Task: estimate the LDA result for Li3Ga (space group Fm-3m) (at 3 GPa).
Answer: DOS near E<sub>F</sub> (about ±0.2 eV) 0.360 states/eV per atom and avg. Fermi velocity v<sub>F</sub> 8.533 10⁵ m/s

Task: estimate the OFR2 result for Nb<sub>6</sub>PdPt (space group Pm-3).
Answer: formation enthalpy -0.3 eV atom⁻¹

Task: estimate the HSE06 result for BaAu2Si2 (space group Fmmm).
Answer: V/N 21 A^3/atom

Q: What does HSE06 give for AlHf<sub>2</sub>Ti (space group P4/mmm) (at the lattice parameters of HgHf<sub>2</sub>Ti) (remark: without LO-TO splitting)?
A: The highest Γ-point phonon frequency is 250 cm-1.

Q: What does HSE06 give for Cs2Na2OIBr (space group I4mm) (remark: doubtful)?
A: The hole effective mass (harmonic mean over directions) is 2.622 m_e.

Task: estimate the PBEsol result for Y<sub>2</sub>AgSn (space group Fm-3m).
Answer: c<sub>44</sub> 41.90 GPa, direction-averaged Drude plasma frequency 2.867 eV, mean ρ<sub>0</sub> × λ over crystal directions 21.87 10⁻¹⁶ Ω m², Poisson's ratio (Hill) 0.338, longitudinal wave velocity of the polycrystalline aggregate 3.973 km s⁻¹ and transverse sound velocity v<sub>t</sub> of the polycrystalline aggregate 1.964 km s⁻¹

Experimentally, unstrained Mg2SiO4 (Pnma) has an optical gap of 8.4 eV (optical absorption and reflectivity).
Task: estimate the r²SCANh result for magnesium orthosilicate (space group P-3m1) (+2.4% [11-20] uniaxial strain).
Answer: theoretical E<sub>gap</sub> 6.4 eV

Q: What does PET-OMat-S (machine-learned potential) give for Y<sub>4</sub>Au<sub>3</sub>Li (space group P4/mmm) (under biaxial strain of +2.4% in the (001) plane)?
A: The V/N is 24 A^3/atom.

Q: What does rev-vdW-DF2 give for Pd<sub>2</sub>Ni<sub>2</sub>GeSi (space group P4mm)?
A: The formation enthalpy is -0.6 eV atom⁻¹.

Task: estimate the LDA result for tantalum tetrafluoride (space group I4/mmm) (under biaxial strain of -2% in the (001) plane).
Answer: wavenumber of the lowest-lying optical phonon at the Brillouin zone centre (negative if imaginary) 124.2 cm-1

Q: What does PET-OMat-S (machine-learned potential) give for VWMo2Si8 (space group P4/mmm)?
A: The arithmetic mean of the Voigt and Reuss shear moduli is 154.9 GPa, the Young's modulus (Voigt–Reuss–Hill average) is 368.4 GPa, the c<sub>11</sub> is 339.4 GPa, the c<sub>12</sub> is 139.1 GPa, the c<sub>13</sub> is 97.47 GPa and the c<sub>33</sub> is 431.7 GPa.

Task: estimate the r2SCAN result for RbAgMgCl<sub>4</sub> (space group I4mm) (at the lattice parameters of RbKMgCl<sub>4</sub>).
Answer: mean distance to the closest neighbouring atom 2.552 angstrom and mean distance between the silver site and the 9 closest atoms 3.416 angstrom

Task: estimate the PBEsol result for TlNaCdSnS4 (space group I-4).
Answer: c<sub>13</sub> 21.96 GPa, c<sub>33</sub> 22.86 GPa, c<sub>44</sub> 10.79 GPa, Poisson's ratio (Hill) 0.368, longitudinal wave velocity of the polycrystalline aggregate 2.908 km s⁻¹ and transverse sound velocity v<sub>t</sub> of the polycrystalline aggregate 1.330 km s⁻¹

Task: estimate the BEEF-vdW result for ordered Hg<sub>0.6</sub>Zn<sub>0.4</sub>Te (space group I-4m2) (+1.2% [001] uniaxial strain).
Answer: strain energy 0.371 meV per atom and uniaxial stress (+ tensile, − compressive) 0.295 GPa

Task: estimate the PBEsol result for CuInSb (space group P4/nmm) (at the lattice parameters of AuInSb).
Answer: intrinsic resistivity at 300 K 17 μΩ·cm

Q: What does HSE06 give for HfZr<sub>2</sub>Ru<sub>3</sub> (space group P4/mmm) (uniaxially strained by -4.5% along [001], zero transverse strain) (remark: without LO-TO splitting)?
A: The highest Γ-point phonon frequency is 306 cm-1.

Q: What does MACE-MPA-0 (machine-learned potential) give for BaSrPtCl (space group P2<sub>1</sub>/m)?
A: The V/N is 32 A^3/atom.

Task: estimate the PET-OMat-S (machine-learned potential) result for W2Co3Al (space group Cmmm) (-2.4% biaxial strain in the (001) plane).
Answer: wavenumber of the lowest-lying optical phonon at the Brillouin zone centre (negative if imaginary) 55.42 cm-1

Task: estimate the PBEsol result for HfV<sub>5</sub>Sn<sub>2</sub> (space group P-4m2).
Answer: formation enthalpy -0.1 eV atom⁻¹

Task: estimate the r2SCAN result for B1 yttrium antimonide.
Answer: theoretical E<sub>gap</sub> 0.0 eV

Q: What does r2SCAN give for SrNiZnGa (space group R3m) (at the lattice parameters of SrAgZnGa) (remark: without LO-TO splitting)?
A: The highest Γ-point phonon frequency is 171 cm-1.

Q: What does rVV10 give for WMo<sub>3</sub>S<sub>6</sub>Te<sub>2</sub> (space group P3m1)?
A: The formation enthalpy is -0.7 eV atom⁻¹.

Task: estimate the optB88-vdW result for LuSbSe (space group I4/mmm).
Answer: formation enthalpy -1.2 eV atom⁻¹

Task: estimate the PET-OMAD-S (machine-learned potential) result for Cu4SnSb (space group R-3m).
Answer: wavenumber of the lowest-lying optical phonon at the Brillouin zone centre (negative if imaginary) 28.99 cm-1